Q: What does HSE06 give for Mo2Zr2S5Te3 in P3m1 (in the Mo2W2S5Te3 lattice)?
A: The calculated band gap is 0.00 eV.

Q: What does CAM-B3LYP give for C2H4N2Se2 in P21/c?
A: The calculated band gap is 5.49 eV.

Task: estimate the LMBJ result for NaBa2Sr2B3N6 in Fmmm (in the NaSr2Pb2B3N6 lattice).
Answer: calculated band gap 3.51 eV

Q: What does HSE06 give for SrCa6 in R-3?
A: The calculated band gap is 0.00 eV.

Task: estimate the HSE06 result for Zr4AsSe5 in C2/m (ε_biax = +2.4% in the (001) plane).
Answer: calculated band gap 0.00 eV

Q: What does MS-B86bl give for RuO2 (ruthenium oxide) in P42/mnm (+1% biaxial strain parallel to (110), zero out-of-plane strain)?
A: The calculated band gap is 0.00 eV.
In experiments on unstrained RuO2 (P42/mnm), the band gap is 0 eV (a metal, no gap).

Q: What does PBEsol give for GaAlPAs in Pmm2?
A: The calculated band gap is 1.12 eV.

Q: What does r2SCAN give for CsKBa2Sb2 in P-6m2?
A: The calculated band gap is 0.79 eV.